HSE06+D3 gives Mo₂S₂ICl (Imm2, orthorhombic) a calculated minimum direct band gap of 1.95 eV, a D_calc of 5.80 g/cc and an energy relative to competing phases of 18 meV/atom. r2SCAN+D4 gives AsI2F3 (I-4) a D_calc of 4.31 g/cc and an energy relative to competing phases of 116 meV/atom. DFT (r2SCAN) predicts that Gd₂MnC₄ (I222, orthorhombic) has a D_calc of 7.26 g/cc, a cohesive energy of 6.27 eV atom⁻¹ and a DOS(E_F) of 0.24 per eV per atom. DFT (r2SCAN) gives NpTcB₄ (Pbam, orthorhombic) (remark: the magnetic order is undecided) a net magnetic moment μ of 0.5 Bohr magnetons per atom. DFT (r2SCAN) gives Mn₃Pt₅Cu₂ (P4/m, tetragonal) a formation enthalpy of -0.5 eV atom⁻¹. r2SCAN+U+rVV10 gives FeIrCl₆ (P-31m, trigonal) a D_calc of 4.06 g/cc and an energy relative to competing phases of 44 meV/atom. DFT (r2SCAN) gives UMn₄B₄ (Immm, orthorhombic) a D_calc of 9.09 g/cc, an energy relative to competing phases of 104 meV/atom, a cohesive energy of 5.12 eV atom⁻¹ and a DOS(E_F) of 0.59 per eV per atom. G0W0 with the Bethe-Salpeter equation (from r2SCAN) predicts that Ba₂AcTaO₆ (C2/m, monoclinic) (remark: estimated for the indirect exciton, with the direct one at 5.10 eV) has a calculated G0W0+BSE optical gap of 4.84 eV. DFT (r2SCAN) gives ScCo₃ (Pm-3m, cubic) a net magnetic moment μ of 0.9 Bohr magnetons per atom. hybrid DFT (HSE06) gives Cs₂KMoF₆ (Fm-3m, cubic) a calculated minimum direct band gap of 4.45 eV. DFT (r2SCAN) predicts that LaCo₉Si₄ (I4/mcm, tetragonal) (remark: the magnetic order is undecided) has a maximum local magnetic moment of 1.66 Bohr magnetons, a saturation magnetic polarisation J_s of 0.68 T and an abs(P(E_F)) of 45 %. r2SCAN+rVV10 gives NdCu₄Te₄ (R-3m, rhombohedral) a D_calc of 6.69 g/cc, an energy relative to competing phases of 117 meV/atom and a DOS(E_F) of 0.35 per eV per atom. r2SCAN with spin-orbit coupling gives double perovskite Sr₂InTaO₆ a valence-band-edge spin splitting calculated with r²SCAN of 0.000 meV, a Rashba parameter at the VBM (r2SCAN) of 0.00 eV Å, a r2SCAN spin splitting at the conduction band minimum of 0.000 meV, an α_R (CBM, r2SCAN) of 0.00 eV Å and a valence-band-edge valley splitting calculated with r²SCAN of 0.000 meV. hybrid DFT (HSE06) predicts that NaPO₃ (R32, rhombohedral) has a calculated minimum direct band gap of 6.69 eV. DFT (r2SCAN) predicts that TbNbO₄ (Cmcm, orthorhombic) has a D_calc of 5.33 g/cc and an energy relative to competing phases of 193 meV/atom. DFT (PBE) predicts that NaYS2 (R-3m) (compare: mixture) has an equilibrium volume V_0 (GGA-PBE) of 22.97 Å^3/atom and an energy of formation calculated with the PBE functional of -1.879 eV atom⁻¹. As measured, NaYS2 (R-3m) has a volume of 22.49 Å³/atom (302 K, diffraction). DFT (r2SCAN) predicts that Ba₂Cr₃O₄Cl₂ (I4/mmm, tetragonal) has a D_calc of 4.27 g/cc, an energy relative to competing phases of 111 meV/atom and a cohesive energy of 4.96 eV atom⁻¹. r2SCAN+rVV10 predicts that UO₂(OH)₂ (Cmce, orthorhombic) has a formation enthalpy of -2.3 eV atom⁻¹. Measurements on it find a formation enthalpy of -1534.1 kJ/mol (α, orthorhombic, 298.15 K, average of solubility-derived and hydration-enthalpy-extrapolated values). DFT (r2SCAN) predicts that Ca₄Pd₃Si₁₃ (P4mm, tetragonal) has a net magnetic moment μ of 0.0 Bohr magnetons per atom. DFT (r2SCAN) predicts that NaOCN (Pmn2₁, orthorhombic) has a formation enthalpy of -1.0 eV atom⁻¹. r2SCAN+U gives VIBr₂ (P-1, triclinic) a volume of 33 Å^3/atom. r2SCAN+rVV10 predicts that Cs₂BaNb₄Se₁₂ (Cm, monoclinic) has a D_calc of 5.06 g/cc, a cohesive energy of 4.47 eV atom⁻¹ and a DOS(E_F) of 0.067 per eV per atom. HSE06+D3 predicts that SO₃I₃Cl (P2₁, monoclinic) has a calculated minimum direct band gap of 2.53 eV, a D_calc of 3.78 g/cc and an energy relative to competing phases of 47 meV/atom. a Pourbaix diagram (r2SCAN, with tabulated energies of ions and oxides) gives TiNi (P31m, trigonal) (pH: 7) a Pourbaix decomposition energy at pH 7 and 1.23 V of 5.47 eV atom⁻¹, a fraction of non-O, non-H atoms dissolved or released as gas at pH 7 and 1.23 V of 50 % and a volume ratio of oxygen-containing solid products to the parent phase at pH 7 and 1.23 V of 1.2. DFT (PBE) gives zincblende InSb a net magnetic moment μ of 0.0 Bohr magnetons per atom. r2SCAN+rVV10 gives epsilon-FeO(OH) a D_calc of 4.51 g/cc, an energy relative to competing phases of 1 meV/atom and a cohesive energy of 4.72 eV atom⁻¹. Measurements on FeO(OH) (goethite, Pnma) find a density of 4.3 g/cm³ (specific gravity). DFT (r2SCAN) gives NiAs-type PtSn a D_calc of 12.84 g/cc, an energy relative to competing phases of -84 meV/atom, a cohesive energy of 5.08 eV atom⁻¹ and a DOS(E_F) of 0.34 per eV per atom. Measurements on it find a density of 13.18 g/cm³ (niggliite, nickeline group). r2SCAN+U fit to orders, mean field gives KCoCrF₆ (F-43m, cubic) (transition: Curie) a MFA Curie temperature from a fit to different magnetic orderings of 107 K. r2SCAN+rVV10 gives RbAg2VS4 (P2) a D_calc of 3.67 g/cc, an energy relative to competing phases of 20 meV/atom and a cohesive energy of 3.83 eV atom⁻¹. r2SCAN+U predicts that K₂MnCl₅ (I4mm, tetragonal) has a net magnetic moment μ of 0.5 Bohr magnetons per atom. r2SCANh predicts that KCdAu₃(CN)₆ (P312, trigonal) has a calculated minimum direct band gap of 3.07 eV, a calculated band gap including spin-orbit coupling of 2.78 eV, a D_calc of 4.42 g/cc and an energy relative to competing phases of 248 meV/atom. r2SCAN+U predicts that Sr₂MnFeO₅ (Ima2, orthorhombic) has a volume of 13 Å^3/atom.